Computed values

When Ca2 Pt1 Zn3 (P6_3/mmc) is calculated with r2SCAN, the enthalpy of formation is -0.59 eV per atom. We ran r2SCAN on Nb1 Ni2 Sn1 (P6_3/mmc) (remark: metallic, and in good metals electrons carry most of the heat) and found that its K/μ is 2.82, its longitudinal wave velocity is 5.45 km s⁻¹, its transverse speed of sound is 2.67 km s⁻¹, its average elastic wave velocity vm is 3.00 km s⁻¹, its characteristic Debye temperature Θ is 364 K and its minimum lattice thermal conductivity is 0.99 W m⁻¹ K⁻¹. Experimentally, Nb1 Ni2 Sn1 (Fm-3m) has a Debye temperature of 206 K (calorimetric, low-temperature specific heat). When C24H22O12P4Rb2 (P-1) is calculated with r2SCAN+rVV10, the enthalpy of formation is -0.68 eV per atom. We ran r2SCAN on La3 Ni8 Sc1 (R3m) and found that its unscreened Drude plasma frequency ħω_p is 2.71 eV, its minimum unscreened ħω_p over polarizations is 2.46 eV, its first (lowest) plasmon energy is 11.19 eV, its plasmonic quality factor −ε1/ε2 at 633 nm is 0.03, its solar absorptivity of the opaque material is 39 % and its visible light transmittance of a 10 nm film is 18 %. When Cr2 Nb3 Ru1 (P4/mmm) is calculated with r2SCAN, the enthalpy of formation is -0.05 eV per atom. We ran r2SCAN on Ge2 Ni3 Y1 (C2/m) and found that its magnetic moment is 0.06 μB per atom. We ran r2SCAN + spin-orbit coupling on Ca1 Se6 Sn4 (P1) and found that its magnitude of the valence-band spin splitting is 63 meV and its conduction-band spin splitting Δc is 50 meV. When Ga1 Mo1 Ti3 (C2/m) is calculated with r2SCAN, the mean Bader atomic volume of titanium is 12.5 Å³, the mean Bader atomic volume of molybdenum is 22.1 Å³ and the mean Bader atomic volume of gallium is 20.8 Å³.